How well do first-principles methods describe NiP3 (Im-3)?

Formation energy: calculated: r2SCAN -0.333 eV/atom; revPBE -0.282 eV/atom; PBEsol -0.398 eV/atom; the RPA on formation and cohesion (on r²SCAN's orbitals) -0.27 eV/atom; PBE -0.336 eV/atom; SevenNet-l3i5 (machine-learned potential) -0.347 eV/atom | lab: -48 kcal/mol, or -0.52 eV/atom (formation enthalpy, 298 K); -37.7 kcal/mol, or -0.409 eV/atom (formation enthalpy, 298 K)
Density: calculated: PBE 4.19 g/cm³; PBEsol 4.348 g/cm³; r2SCAN 4.25 g/cm³ | lab: 4.16 g/cm³ (pycnometry); 4.19 g/cm³; 4.212 g/cm³ (x-ray)
Lattice constant a: calculated: PBEsol 7.738 Å | lab: 7.819 Å (skutterudite); 7.816 Å (diffraction); 7.823 Å (NiP3 type, XRD); 7.821 Å (NiP3 type, annealed at 700 C, with NiP2, XRD)
Volume: calculated: r2SCAN 14.81 Å³/atom; SevenNet-l3i5 (machine-learned potential) 14.95 Å³/atom; PBE 15.04 Å³/atom; PBEsol 14.48 Å³/atom; revPBE 15.24 Å³/atom | lab: 14.92 Å³/atom (diffraction)